- AuAg7 in #225, neutral O in an interstitial position, 32-atom cell, Au-rich growth conditions: DFT-PBEsol (remark: doubtful) defect formation enthalpy ΔHf 1.0 eV
- Pd5AuAl6 in #10: DFT (r2SCAN) calculated Eg 0.0 eV
- Zn2MnNbO6 in P1: TM (remark: doubtful: it includes the strain energy of another functional's geometry) ΔHf -2.0 eV/atom
- InAl2B2As5 in #8, (010) surface plane, 5.6 Å thick film: DFT-PBEsol ionization potential 5.1 eV
- chromium gallium carbide MAX phase, B dopant on a C site, 12.5% B doping: DFT (LDA) density of states N(E) averaged over approximately EF ± 0.4 eV 0.890 states/eV per atom
- Ba3Nb2SnO9 in P-3m1: WC density of states N(E) averaged over approximately EF ± 0.4 eV 0.285 states/eV per atom
- Sc6BiSe3 in #11, (010) surface plane, 7.7 Å thick film: BEEF-vdW (remark: doubtful: it includes the strain energy of another functional's geometry) surface energy 0.9 J/m2
- Rh4Co5 in #139: DFT-PBEsol density of states N(E) averaged over approximately EF ± 0.4 eV 1.450 states/eV per atom, degree of spin polarisation around EF -13.47 %, largest on-site spin moment 1.620 Bohr magnetons
- FeCo5Ni12 in #65, neutral vacant Co site (site 2 of 3), 36 atoms per supercell, pure elements as reference: hybrid DFT (HSE06) (remark: doubtful: it includes the strain energy of another functional's geometry) defect formation enthalpy ΔHf 1.8 eV
- TaNb2W5 in #63: DFT-PBEsol ΔHf -0.1 eV/atom
- Y3ScAl4 in #123, (110) surface plane, 4.9 Å thick film: r²SCAN+D3(BJ)-ATM surface energy 1.3 J/m2
- InGeTe3 in #162, Bi dopant on a Te site, 16.7% Bi doping: rVV10 calculated energy gap between occupied and unoccupied states 0.000 eV
- CuTiGe in #139, (100) surface plane, 10.8 Å thick film: r²SCAN+SOC E_vac − EF 4.4 eV
- Sr2Ti2O5 in #123, neutral vacant O site (site 1 of 2), 36 atoms per supercell, pure elements as reference: hybrid DFT (HSE06) (remark: doubtful: it includes the strain energy of another functional's geometry) defect formation enthalpy ΔHf 5.0 eV
- LiAgAl2S4 in #82, P dopant on a S site, 1 out of 16: PET-OMat-S (machine-learned potential) substitution energy E_sub 2.3 eV
- La3Ag2Zn in #123, (110) surface plane, 7.9 Å thick film: hybrid DFT (HSE06) calculated Eg 0.0 eV
- hafnium disilicide (HfSi2), slab model of the (0001) surface, ~11 Å thick: vdW-DF-cx calculated Eg 0.0 eV
- V4SnC2Se in P-6m2: SOGGA (remark: doubtful: it includes the strain energy of another functional's geometry) ΔHf -0.6 eV/atom
- Si4As3NO2 in P1: DFT (r2SCAN) median photon energy hν for optical transitions 5.175 eV
- TiIr2In in #123, neutral vacant Ti site, cell size N_atoms = 32: r²SCAN+D3(BJ) density of states N(E) averaged over approximately EF ± 0.4 eV 0.344 states/eV per atom
- half-Heusler TiCoAs: hybrid DFT (HSE06) modulus of rigidity (Hill average) 105.7 GPa, Young's modulus (Voigt–Reuss–Hill average) 267.5 GPa, stiffness matrix element C11 324.7 GPa, stiffness matrix element C12 122.4 GPa, stiffness matrix element C44 108.9 GPa, Poisson's ratio (Voigt–Reuss–Hill average) 0.265
- FeCoSn4 in #97, neutral Sn on the Fe site, 24 atoms per supercell, pure elements as reference: DFT (r2SCAN) defect formation enthalpy ΔHf 2.1 eV
- LiNbO3-type magnesium metatitanate, Sb dopant on a Ti site, 1 out of 8: DFT (r2SCAN) total magnetic moment per cell 0.926 Bohr magnetons, largest on-site spin moment 0.164 Bohr magnetons
- Sr2IrPt3Ga4 in #21, Sn dopant on a Ga site (site 3 of 3), 1 out of 12: DFT (r2SCAN) substitution energy E_sub 0.5 eV
- CuInSnSe4 in #82: hybrid DFT (HSE06) ΔHf -0.5 eV/atom
- NdZnAsO in #129: MACE-MPA-0 (machine-learned potential) volume 18 Å3/atom
- AgAuSn2Sb2 in #29: PET-MAD-S 1.6 (machine-learned potential) volume 26 Å3/atom
- Pb4SnS4Se in #12: DFT (r2SCAN) calculated maximum bandgap in the neighbourhood of the Fermi energy 0.402 eV, calculated energy gap between occupied and unoccupied states 0.402 eV
- 8H-carborundum in #186: B3LYP calculated maximum bandgap in the neighbourhood of the Fermi energy 3.419 eV, calculated energy gap between occupied and unoccupied states 3.419 eV; vs measured: band gap 2.8 eV (8-layer polytype, optical)
- FePt4Pd in #123, (110) surface plane, 5.8 Å thick film: hybrid DFT (HSE06) (remark: doubtful: it includes the strain energy of another functional's geometry) surface energy 2.0 J/m2
- MnFeGe in Pmmn, (010) surface, 7.5 Å film: mBEEF (remark: doubtful: it includes the strain energy of another functional's geometry) surface energy 1.7 J/m2
- ordered ZnS0.4Se0.2Te0.4 in #8, (010) surface plane, 4.0 Å thick film: DFT-PBEsol CBM depth below vacuum 3.1 eV